compound & space group & case & functional & result & measured \\
\hline
Mo2S3Se & P21/m & -1.2% biaxial strain in the (001) plane & r²SCAN+D3(BJ) & unit cell dimension a 5.475 Å; unit-cell parameter b 3.163 Å; cell parameter along the c axis 12.61 Å; theoretical density 5.582 g/cm³; average nearest-neighbor distance 2.411 Å; minimum first-shell coordination distance d_min of Se 2.512 Å & - \\
Mn4BO7 & P6_3 & - & PBE+U & unit cell dimension a 7.871 Å; cell parameter along the c axis 4.808 Å & - \\
SiO2 & P1 & +1% biaxial strain in the (001) plane & PBEsol & unit cell dimension a 4.988 Å; unit-cell parameter b 7.181 Å; cell parameter along the c axis 7.060 Å; theoretical density 1.909 g/cm³; average nearest-neighbor distance 1.623 Å; minimum first-shell coordination distance d_min of O 1.612 Å & unstrained SiO2 (α-tridymite, triclinic (pseudo-orthorhombic), P1): density = 2.281 g/cm³ \\
Sc2In3GaN6 & Cm & - & PBEsol & unit cell dimension a 10.12 Å; unit-cell parameter b 4.566 Å; cell parameter along the c axis 6.371 Å; theoretical density 6.977 g/cm³; average nearest-neighbor distance 2.193 Å; conventional unit cell angle β 107.9 ° & - \\
Ni6InAs & P4/mmm & - & PBE & unit cell dimension a 3.671 Å; cell parameter along the c axis 7.306 Å; theoretical density 9.137 g/cm³; average nearest-neighbor distance 2.530 Å; minimum first-shell coordination distance d_min of In 2.596 Å; distance from In to its farthest first-shell neighbor 2.674 Å & - \\
KH3F4 & R-3c & - & PBE & unit cell dimension a 7.439 Å; cell parameter along the c axis 12.98 Å; theoretical density 1.891 g/cm³; average nearest-neighbor distance 1.269 Å; minimum first-shell coordination distance d_min of K 2.738 Å; distance from K to its farthest first-shell neighbor 2.738 Å & a = 7.458, c = 11.818 Å (173 K) \\
HgZn2SSe2 & Imm2 & - & PBE & unit cell dimension a 4.077 Å; unit-cell parameter b 4.111 Å; cell parameter along the c axis 17.63 Å; theoretical density 5.859 g/cm³; average nearest-neighbor distance 2.473 Å & - \\
PbCd3S4 & R3m & - & PBE & unit cell dimension a 4.234 Å; cell parameter along the c axis 43.79 Å; theoretical density 4.928 g/cm³; average nearest-neighbor distance 2.604 Å & - \\
Co10Pd5Ni & Pm & -1% uniaxial strain along [001] & PBEsol & unit cell dimension a 4.453 Å; unit-cell parameter b 5.209 Å; cell parameter along the c axis 8.162 Å; theoretical density 10.35 g/cm³; average nearest-neighbor distance 2.451 Å; minimum first-shell coordination distance d_min of Pd 2.529 Å & - \\
LiNb2O5 & Cmmm & +1.5% uniaxial strain along [010] & r2SCAN & unit cell dimension a 4.037 Å; unit-cell parameter b 12.47 Å; cell parameter along the c axis 3.900 Å; theoretical density 4.614 g/cm³; average nearest-neighbor distance 2.072 Å; minimum first-shell coordination distance d_min of Li 2.774 Å & - \\
AlB2-type niobium diboride & - & - & PBEsol & unit cell dimension a 3.094 Å; cell parameter along the c axis 3.289 Å; theoretical density 6.973 g/cm³; average nearest-neighbor distance 2.000 Å & a = 3.089, c = 3.303 Å (ε, hexagonal), density = 7000 kg/m³, or 7 g/cm³ (hexagonal) \\
Ni4S5F3 & Imm2 & - & PBE & unit cell dimension a 6.473 Å; unit-cell parameter b 7.283 Å; cell parameter along the c axis 8.762 Å; theoretical density 3.635 g/cm³; average nearest-neighbor distance 2.061 Å & - \\
Bi2Se3 (dibismuth triselenide) & Pnma & - & LDA & unit cell dimension a 11.51 Å; unit-cell parameter b 4.075 Å; cell parameter along the c axis 11.28 Å; theoretical density 8.224 g/cm³; average nearest-neighbor distance 2.785 Å; minimum first-shell coordination distance d_min of Bi 2.737 Å & a = 11.83, b = 4.09, c = 11.62 Å (diffraction, on the paper's own axes); Bi2Se3 (R-3m): density = 7500 kg/m³, or 7.5 g/cm³ \\
MgMn6Sn6 & P6/mmm & -1.5% biaxial strain in the (0001) plane & PBEsol & unit cell dimension a 5.282 Å; cell parameter along the c axis 8.858 Å; theoretical density 8.272 g/cm³; average nearest-neighbor distance 2.683 Å; minimum first-shell coordination distance d_min of Mn 2.641 Å; distance from Mn to its farthest first-shell neighbor 2.718 Å & unstrained MgMn6Sn6 (P6/mmm): a = 5.524, c = 9.037 Å (single crystal, XRD) \\
CsAuAgCl3 & Ama2 & - & PBE & unit cell dimension a 6.224 Å; unit-cell parameter b 14.36 Å; cell parameter along the c axis 9.387 Å; theoretical density 4.309 g/cm³; average nearest-neighbor distance 2.662 Å; minimum first-shell coordination distance d_min of Au 2.332 Å & - \\
CsSb2Se4 & P-1 & +1% biaxial strain in the (001) plane & PBEsol & unit cell dimension a 6.525 Å; unit-cell parameter b 7.162 Å; cell parameter along the c axis 9.582 Å; theoretical density 5.434 g/cm³; average nearest-neighbor distance 2.715 Å; minimum first-shell coordination distance d_min of Cs 3.570 Å & - \\